Calculated properties

We ran DFT-PBEsol on pyrite-type platinum diarsenide and found that its shear modulus (Hill average) is 91.45 GPa, its Young's modulus (Hill average) is 229.5 GPa, its elastic constant C11 is 325.0 GPa, its elastic constant C12 is 71.58 GPa and its elastic constant C44 is 73.35 GPa.

We ran HLE17 on Na3PTe4 [I-43m] and found that its mean electron mass is 0.48 electron masses.

When Pb3HgSTe3 [Pm] is calculated with rSCAN, the volume is 37.9 Å³ per atom.

When AgZnGaAl2 [I4mm] (constrained to the MgZnGaAl2 lattice) is calculated with DFT-r2SCAN, the theoretical band gap is 0.00 eV.

When Mn2CoSn [F-43m] (biaxially strained by +2% in the (111) plane) is calculated with MACE-MPA-0 (machine-learned potential), the energy relative to the unstrained cell is 9.506 meV/atom and the mean in-plane stress, positive in tension is 5.311 GPa.

We ran DFT-HSE06 on C49 zirconium disilicide (ε_[100] = -1.5%, uniaxial) and found that its volume is 16.4 Å³ per atom. As measured, unstrained ZrSi2 (Cmcm) has a volume of 16.79 Å³/atom (diffraction).

We ran DFT (LDA) on AuAgF6 [P312] (remark: doubtful) and found that its hole mass (harmonic mean over directions) is 0.826 m_e.

When Cd2SSe [P-4m2] is calculated with DFT-r2SCAN (remark: without LO-TO splitting), the top optical phonon is 277 cm⁻¹.

When WRu5Si4 [P4/mmm] is calculated with DFT-HSE06, the lowest optical phonon at the zone centre (negative if imaginary) is 39.21 cm⁻¹.

When Rb3K3Hg3Te2Se [Imm2] (at p = 1 GPa) is calculated with SevenNet-l3i5+D3(BJ) (machine-learned potential) (remark: doubtful: it relaxed to a cell whose proportions differ from the given one's by over 8%), the volume is 33.9 Å³ per atom.

We ran DFT-PBEsol on PbCu2O2 [I41/amd] and found that its mean electron mass is 0.35 electron masses.

We ran DFT-r2SCAN on Na2In2TeSe3 [C2] and found that its density is 4.135 g/cm³, its mean distance to the nearest neighbour is 2.690 Å, its lattice constant a is 12.72 Å, its lattice constant b is 6.803 Å, its lattice constant c is 6.939 Å and its β of the conventional cell is 121.1 °.

When GeMo2SiSb2 [P-4m2] is calculated with PET-OMat-S (machine-learned potential), the elastic constant C44 is 94.96 GPa and the Poisson's ratio (Hill average) is 0.311.

We ran DFT (LDA) on MoRu4Co [R3] and found that its theoretical band gap is 0.00 eV.

When Sn2SiGe5 [Cm] (biaxially strained by +1% in the (001) plane) is calculated with DFT-r2SCAN, the lattice constant a is 13.86 Å, the lattice constant b is 4.187 Å, the lattice constant c is 7.161 Å, the density is 5.107 g/cm³, the mean distance to the nearest neighbour is 2.493 Å and the shortest distance from Sn to its first shell of neighbours is 2.623 Å.

We ran DFT-PBEsol on Y2CuAu [Fm-3m] (constrained to the Y2CuGa lattice) (remark: without LO-TO splitting) and found that its top optical phonon is 164 cm⁻¹.